We ran DFT (r2SCAN) on SnPb₃O₈ [Pm] and found that its alloy formation enthalpy from the Pnma parent compounds PbO₂ and SnO₂ is 11.10 meV atom⁻¹.
We ran r2SCAN+D3(BJ) on the (110) surface of ScHfAu4 [P4/mmm] (7.5 Å film) and found that its density of electronic states g(E) within roughly 0.2 eV on either side of the Fermi level is 0.562 states/eV per atom.
When Sr₄As₂Te [Fd3̄m] is calculated with r2SCAN+D4, the static dielectric constant is 8.5.
We ran r2SCAN+rVV10 on the point defect Zn(Mg) in Ca₃Mg₂Ag [P4/mmm] (1-in-8 replacement) and found that its density of electronic states g(E) within roughly 0.4 eV on either side of the Fermi level is 0.704 states/eV per atom.
When CdZn₄SeTe₄ [R3m] is calculated with DFT (PBEsol), the me* is 0.08 m₀.
When Mg₄Pt₂GaSi [P6̄m2] is calculated with hybrid DFT (HSE06), the density of electronic states g(E) within roughly 0.4 eV on either side of the Fermi level is 0.152 states/eV per atom.
We ran PBEsol+DMFT on the (110) surface of Fe2Co5Ni2Si [P4/mmm] (3.5 Å film) and found that its largest local d moment surviving at long times in the paramagnet is 2.555 Bohr magnetons and its max. d-shell μ_inst is 2.771 Bohr magnetons.
When Mg₂AgAlSe₄ [I4̄2m] is calculated with DFT (PBEsol), the GH is 16.21 GPa, the polycrystalline Young's modulus (Hill) is 44.21 GPa, the elastic stiffness coefficient c11 is 68.29 GPa, the elastic stiffness coefficient c12 is 48.36 GPa and the elastic stiffness coefficient c13 is 47.10 GPa.
When the (101) surface of Fe6Co2N [I4/mmm] (4.1 Å film) is calculated with MACE-MPA-0 (machine-learned potential), the surface energy is 2.44 J m-2.
We ran DFT (PBEsol) on TiTaMo₂ (010) [Cmcm] (t_film = 8.9 Å) and found that its surface energy is 2.62 J m-2.
We ran PET-OMat-S (machine-learned potential) on the point defect Pb(Sc) in Lu₂ScAlO₆ [R3] (1-in-4 replacement) and found that its substitution energy is 7.49 eV.
When the point defect As(Se) (site 2 of 3) in Cd₅ZnSe₅Te [P3] (1-in-15 replacement) is calculated with EV93, the total spin moment per cell is 0.953 Bohr magnetons and the largest local magnetic moment (spin contribution) is 0.197 Bohr magnetons.
We ran DFT (r2SCAN) on ScCo₄Sn₂Ge₄ (001) [I4̄2m] (t_film = 12.4 Å) and found that its work function is 4.94 eV.
When Ir₃Cu₂ (0001) [R3̄m] (t_film = 10.7 Å) is calculated with hybrid DFT (HSE06), the computed bandgap is 0.00 eV.
When Ba₂ZnAsSb (010) [P2₁/m] (t_film = 11.5 Å) is calculated with MACE-MPA-0 (machine-learned potential), the surface energy is 0.58 J m-2.
When Na₂Li₂NpO₅ (010) [Cm] (t_film = 6.7 Å) is calculated with PBEsol+U, the largest local magnetic moment (spin contribution) is 1.042 Bohr magnetons.
We ran DFT (LDA) on Ta3AlC [Cmcm] and found that its density of electronic states g(E) within roughly 0.4 eV on either side of the Fermi level is 0.389 states/eV per atom.
When Ta₅Sb₄ [I4/m] is calculated with DFT (PBEsol), the V/N is 20.5 Å³/atom. As measured, Ta5Sb4 (I4/m) has a volume of 20.62 Å³/atom (293 K, diffraction).
When CaFe₂SiP [I4mm] is calculated with PBEsol+DMFT, the computed bandgap is 0.00 eV.
When Cd₄HgS₄Se (010) [Imm2] (t_film = 8.3 Å) is calculated with DFT (PBEsol), the electron affinity is 4.48 eV.
When the point defect Cl(Br) in Ba₃InSe₄Br [Fmmm] (1-in-4 replacement) is calculated with BEEF-vdW, the computed maximum gap around the Fermi energy is 2.381 eV and the computed energy separation between the highest filled and lowest empty states is 2.381 eV.
We ran DFT (PBEsol) on the neutral point defect Nᵢ in ScInAlN₃ [P3m1] (48-atom supercell) and found that its total spin moment per cell is 1 Bohr magnetons and its largest local magnetic moment (spin contribution) is 0.345 Bohr magnetons.
When the point defect Na(In) in wurtzite indium nitride (1-in-24 replacement) is calculated with DFT (r2SCAN), the total spin moment per cell is 2 Bohr magnetons and the largest local magnetic moment (spin contribution) is 0.370 Bohr magnetons.
When Cu substituting for Zn (3-fold site) in Sr2PdZn5 [P21/m] (1 in 20) is calculated with hybrid DFT (HSE06), the density of electronic states g(E) within roughly 0.4 eV on either side of the Fermi level is 0.389 states/eV per atom.